First-principles data

Calculations on SiGeC6 (P-4m2) (1 + 1 superlattice) with DFT (PBEsol) yield an energy of formation of 0.62 eV per atom.

With r2SCAN meta-GGA, we obtain for B4CoFe2Ni (Pm, #6) (m/n superlattice, m = 1, n = 1) (remark: doubtful: it includes the strain energy of another functional's geometry) an energy of formation of -0.24 eV per atom.

Calculations on BaCuO2SrTe (P4mm, #99) (m/n superlattice, m = 1, n = 1) with PBE+U yield a density of states within about 0.4 eV of the Fermi level of 0.286 states/eV per atom.

With DFT (PBEsol), we obtain for CHf2N3Zr2 (Cm, #8) (m/n superlattice, m = 4, n = 4) a volume of 11.8 Å³ per atom.

Calculations on Cu2GaO4Sc (P-6m2, #187) (m/n superlattice, m = 2, n = 2) with HSE06 hybrid DFT yield a calculated band gap of 2.44 eV.

Calculations on AlAs2Ga2InP2 (Pm, #6) (m/n superlattice, m = 1, n = 1) with DFT (PBE) yield a hole mass (harmonic mean over directions) of 0.167 m_e.

Calculations on an isolated sheet of GeI2LaLu (bilayer, 180° twist, I on top of Ge) with PBE+D3(BJ) (remark: doubtful) yield an electron affinity of 4.27 eV.

With PET-OMat-S (machine-learned potential), we obtain for AsGaInN (P3m1, #156) a volume of 19.5 Å³ per atom.

Calculations on AlAsGaP (Pmm2, #25) (m/n superlattice, m = 1, n = 1) with DFT (PBEsol) yield a hole mass (harmonic mean over directions) of 0.212 m_e.

With DFT (PBE), we obtain for AlAs2Ga2InN2 (P3m1, #156) (m/n superlattice, m = 1, n = 1) a volume of 18.4 Å³ per atom.

Calculations on an isolated sheet of GaInS2 (2L, θ = 180°, S-over-hollow registry) with rev-vdW-DF2 yield a calculated smallest direct gap of 1.370 eV.

With PBE+D3(BJ), we obtain for an isolated sheet of SSeZr (bilayer, 180° twist, S on top of S) a lattice constant a of 3.698 Å, a mean distance to the nearest neighbour of 2.601 Å, a height between the outermost atoms of 9.040 Å and a spacing of the two layers' centres of 5.990 Å.

Calculations on Cu2ZnSnS4 (I-4) with DFT (PBEsol) yield a volume of 19.4 Å³ per atom. Experimentally, it has a volume of 20.02 Å³/atom (293 K, diffraction).

With DFT-LDA, we obtain for an isolated sheet of CrSe2 (parallel-stacked bilayer, Se on top of Cr) a work function of 5.75 eV.

With r2SCAN meta-GGA, we obtain for Al2BaLaSi2 (P6mm, #183) (m/n superlattice, m = 1, n = 1) a density of states within about 0.4 eV of the Fermi level of 0.478 states/eV per atom.

Calculations on PdRh (R-3m) (2 + 2 superlattice) with DFT (PBEsol) yield a resistivity times mean free path, ρλ (along c) of 5.167 10⁻¹⁶ Ω m².